Calculated properties

BiB3S6 in R3 | HSE06+D3 | calculated electronic band gap 2.97 eV
KHSO4·H2O in P1 | r2SCAN+rVV10 | net magnetization 0.00 Bohr magnetons per atom
RaBa2Sb2 in P-3m1 | r2SCAN+rVV10 | volume per atom 45.1 Å³/atom
KLiPbO2 in C2/m | HSE06+D3 | net magnetization 0.00 Bohr magnetons per atom
K2S2O7 in Imm2 | HSE06 hybrid DFT | formation enthalpy -1.67 eV per atom [experiment: K2S2O7 (monoclinic, C2/c): formation enthalpy -1984.5 kJ/mol (298 K)]
H2Si3O5 in Ama2 | HSE06 hybrid DFT | calculated electronic band gap 8.21 eV
KYCo2O5 in P4/mmm | r2SCAN+U+rVV10 | magnetisation μ0M 0.00 T | FM stabilisation energy against the most favourable competing order -371 meV per magnetic atom
caesium fluoride in P63/mmc | r2SCANh | calculated electronic band gap 7.07 eV [experiment: CsF (Fm-3m): band gap 9.8 eV (single crystal, direct)]
lanthanum tantalum oxynitride in Ima2 | r2SCAN+D4 | formation enthalpy -2.30 eV per atom
Ni6As in P63/m | DFT (PBE) | largest local moment 0.39 Bohr magnetons | magnetisation μ0M 0.00 T | absolute DOS spin polarization at EF 0.0 % | FM stabilisation energy against the most favourable competing order 0.0 meV per magnetic atom
NaAuTe in R-3c | r2SCAN+rVV10 | volume per atom 28.5 Å³/atom [experiment: NaAuTe (P63/mmc): volume 25.54 Å³/atom (diffraction)]
SrReO3N in P41 | HSE06 hybrid DFT | calculated direct gap Eg^dir 4.48 eV | calculated band gap in the presence of spin-orbit coupling 4.43 eV | ρ 6.14 g/cm3 | ΔE vs. competing phases 15 meV per atom
NaCu4GaO4 in I41/a | HSE06 hybrid DFT | calculated electronic band gap 2.90 eV
Cs2H17 in P3 | r2SCAN meta-GGA | ε∞ (r2SCAN) 2.18
Na2CaFe2O5 in C2 | r2SCAN+U | formation enthalpy -2.04 eV per atom
MnF2 in Pnma | r2SCAN+U | largest local moment 4.29 Bohr magnetons | magnetisation μ0M 0.00 T | FM stabilisation energy against the most favourable competing order -12 meV per magnetic atom [experiment: MnF2 (rutile, P42/mnm): ordered moment 5 μB (for Mn)]
KNa2Cd3P3 in P63/mcm | r2SCAN meta-GGA | G 19 GPa | modulus of elasticity 48 GPa
MnSe in P63mc | DFT (PBE) | ρ 4.53 g/cm3 | ΔE vs. competing phases 5 meV per atom | cohesive energy (E_coh) 3.70 eV per atom [experiment: MnSe (Fm-3m): density 5.45 g/cm³, cohesive energy 680 kJ/mol (heats of formation)]
LiMoN2 in P63/mmc | r2SCAN meta-GGA | formation enthalpy -0.64 eV per atom [experiment: LiMoN2 (R3): formation enthalpy -390 kJ/mol, or -1 eV/atom (high-temperature calorimetry)]
tetratantalum hafnium pentacarbide in P63/mmc | DFT (PBE) | formation enthalpy -0.65 eV per atom
ScCo2B2 in I4/mmm | r2SCAN meta-GGA | ρ 6.07 g/cm3 | cohesive energy (E_coh) 5.73 eV per atom | Fermi-level density of states 0.363 per eV per atom
VCoNi2 in Cmcm, spin polarisation off | r2SCAN meta-GGA | volume per atom 10.7 Å³/atom
LiLuOF2 in Pnma | r2SCAN meta-GGA | formation enthalpy -3.71 eV per atom
ilmenite-type calcium metastannate | HSE06 hybrid DFT | calculated electronic band gap 4.85 eV [experiment: band gap 4.4 eV (powder, optical absorption)]
BC2N in Pmm2 | r2SCANh | calculated direct gap Eg^dir 2.89 eV | ρ 3.48 g/cm3 | ΔE vs. competing phases 537 meV per atom
Sr9Ni in R3m | r2SCAN meta-GGA | volume per atom 50.8 Å³/atom
MnTe in P4/nmm | r2SCAN+rVV10 | formation enthalpy -0.57 eV per atom [experiment: MnTe (NiAs type, P63/mmc): formation enthalpy -111.3 kJ/mol]
LiMn3O4 in Immm | r2SCAN meta-GGA | ρ 4.98 g/cm3 | ΔE vs. competing phases 18 meV per atom | cohesive energy (E_coh) 4.86 eV per atom | Fermi-level density of states 0.15 per eV per atom
CaGa2S4 in I-4 | r2SCAN+rVV10 | ρ 3.24 g/cm3 | ΔE vs. competing phases 56 meV per atom | cohesive energy (E_coh) 4.21 eV per atom
AgPbF8 in C2/m | DFT (PBE) | volume per atom 17.1 Å³/atom
Mn3Co4Sn in Im-3m | DFT (PBE) | volume per atom 12.6 Å³/atom
YHfN2F in Pna21 | HSE06 hybrid DFT | calculated direct gap Eg^dir 3.56 eV